[HSE06 hybrid DFT] RbHgSbSe3 (P21/c), (001) surface, 4.2 Å film: computed band gap = 1.8 eV; vs measured: bulk RbHgSbSe3 (P21/c): band gap 1.7 eV (powder, diffuse reflectance)
[rVV10] monoclinic W3NbSSe7 (Pm), neutral Se-on-W antisite (SeW) (site 2 of 3), 24-atom cell, from the pure elements (remark: doubtful: the cell, or its vacuum, may be too small for this result): formation energy = 4.2 eV
[GGA-PBEsol] rhombohedral GaZnAu4Sc2 (10-10) surface (R-3m), 4.0 Å film: surface energy = 1.3 J/m2
[r2SCAN+SOC] orthorhombic PtNbGe (001) surface (Pnma), 7.5 Å film: work function = 4.5 eV